Simulation summary

- Hf3Zr2TiN6 (P2/m, monoclinic): DFT (PBEsol) volume 11 A^3/atom
- γ-MgAgSb, substitutional Ge on the Sb site (Ge_Sb), 1 in 8: LDA (VWN) DOS within ~0.4 eV of EF 0.167 states/eV per atom
- 3C-SiC (F-43m): PET-OMat-S (machine-learned potential) volume 10 A^3/atom; vs measured: volume = 10.35 Å³/atom (diffraction)
- L10 FeNi (P4/mmm): PET-OMat-S (machine-learned potential) (remark: doubtful: the cell and its end members may not have kept one structure) ΔH_mix from the Fm-3m end members Ni and Fe -111.3 meV atom⁻¹
- Hf2ZrTiO8 (I-42m, tetragonal): HSEsol calculated largest energy gap near the Fermi level 5.017 eV, calculated energy gap between occupied and unoccupied states 5.017 eV
- L10 CoPt (P4/mmm), (110) surface, 11.4 Å film: DFT (PBEsol) (remark: doubtful: it includes the strain energy of another functional's geometry) specific surface energy 2.6 J m⁻²
- CuAu-ordered GaAs0.5P0.5 (P-4m2, tetragonal): PBE+D3(BJ) Hill-averaged shear modulus GH 45.64 GPa, VRH Young's modulus 114.4 GPa, VRH Poisson's ratio 0.254, longitudinal wave velocity of the polycrystalline aggregate 5.448 km s⁻¹, transverse wave speed cT in a polycrystalline solid 3.130 km s⁻¹, Debye temperature from elastic wave velocities 370.2 K
- Sn2PtS4Se2 (P3m1, trigonal): PBE+D3(BJ) formation energy from the elements -0.4 eV atom⁻¹
- Ga2Al2As3Sb (R3m), (11-20) surface, 10.2 Å film: PBE+D3(BJ) (remark: doubtful: it includes the strain energy of another functional's geometry) specific surface energy 0.8 J m⁻²
- BaSrZrTiO6 (F-43m): r2SCAN meta-GGA (remark: doubtful: it includes the strain energy of another functional's geometry) E_mix (ref. Ba2ZrTiO6 and Sr2ZrTiO6, both Fm-3m) 5.353 meV atom⁻¹
- Ru3Ga (P63/mmc, hexagonal), (0001) surface plane, 10.8 Å film: DFT-LDA workfunction 5.1 eV
- BiSbSe3 (R3m, rhombohedral), 2D form, 2 layers: r²SCAN+rVV10 (remark: doubtful) ionization energy 5.5 eV
- SnSiGe2 (R3m), (11-20) surface, 8.3 Å film, hydrogen-capped: DFT (PBE) film thickness t between the outermost non-hydrogen atom centers 6.490 Å, d_min (non-H atoms only) 2.420 Å
- WMo2 (P-3m1, trigonal), substitutional Cr on the W site (Cr_W), 25% Cr: r2SCAN meta-GGA DOS within ~0.4 eV of EF 0.609 states/eV per atom
- SiAsPO7 (P21, monoclinic): DFT (PBE) volume 10 A^3/atom
- galena (PbS), neutral Pb vacancy (V_Pb), 32-atom cell, Pb-rich: DFT-LDA (remark: doubtful: it includes the strain energy of another functional's geometry) formation enthalpy 2.8 eV
- ordered W0.5Mo0.5Si2 (Cmmm, orthorhombic), (100) surface plane, 4.5 Å film: DFT (PBE) DOS within ~0.2 eV of EF 0.687 states/eV per atom
- BiSbTe3 (R3m), sheet, 1 layer: PBE+rVV10L orientationally averaged effective hole mass (harmonic average) 0.381 m_0
- 3R-NbSe2, 2D form, 2 layers: DFT-LDA cleavage energy 0.3 J m⁻²
- vacancy-ordered double perovskite Cs2HfCl6, (110) surface plane, 10.9 Å film: HSE06@PBE calculated electronic band gap 5.7 eV; vs measured: bulk Cs2HfCl6 (Fm-3m): optical gap = 5.6 eV (powder, photoluminescence excitation maximum of the intrinsic 375 nm emission)
- Mg4PdZn (C2/m), (100) surface, 10.0 Å film: DFT (PBE) specific surface energy 0.7 J m⁻²
- Li3Cl2Br (P3m1, trigonal), substitutional S on the Br site (S_Br) (site 2 of 2), 1 in 8: DFT (PBE) substitution energy 2.9 eV
- AuInSn (R-3m), (10-11) surface, 8.0 Å film: DFT (PBEsol) avg. NN distance rNN 2.739 Å, slab thickness between the outermost nuclei 6.537 Å, shortest interatomic distance d_min 2.669 Å
- antiferrodistortive SrTiO3, (100) surface plane, 8.3 Å film: DFT (PBE) electron affinity χ 3.7 eV; vs measured: SrTiO3 (Pm-3m): electron affinity = 3.9 eV
- LuIn3 (Pm-3m), Zr substituting for Lu, 1 in 8: DFT-LDA DOS within ~0.4 eV of EF 0.374 states/eV per atom
- FeCo2PtNi4 (P-4m2, tetragonal), neutral Pt-on-Fe antisite defect (Pt_Fe), 32-atom cell: r²SCAN+rVV10 DOS within ~0.4 eV of EF 0.829 states/eV per atom, DOS spin polarization near EF -65.04 %, net spin magnetic moment per cell 37.49 Bohr magnetons, largest on-site spin moment 2.990 Bohr magnetons
- alpha-GaPO4 (P3121, trigonal): DFT-LDA (remark: doubtful) orientationally averaged effective hole mass (harmonic average) 7.711 m_0
- PbMgSe2 (R-3m, rhombohedral), (11-20) surface plane, 6.1 Å film: WC electron affinity χ 4.3 eV
- Ta4CN (P21/m, monoclinic): PET-OMat-S (machine-learned potential) formation energy from the elements -0.7 eV atom⁻¹
- ordered Si0.5Ge0.5 (Pmma, orthorhombic), (100) surface plane, 15.8 Å film, hydrogen-capped: HSE06@PBE calculated electronic band gap 1.4 eV; vs measured: Si0.5Ge0.5 (alloy, amorphous): optical gap = 1.45 eV (film, hydrogenated a-Si,Ge:H, about 50 at.% Ge, glow discharge, Tauc plot)
- LaSiGeTaO8 (I-4m2, tetragonal), (100) surface plane, 6.9 Å film: HSE06@PBE ionization energy 8.2 eV
- In2Ga3As5 (P1), neutral As interstitial, 30-atom cell: DFT (PBE) (remark: doubtful: the moment doesn't fit the electron count, so bands are partly filled on this k-mesh) net spin magnetic moment per cell 0.778 Bohr magnetons, largest on-site spin moment 0.345 Bohr magnetons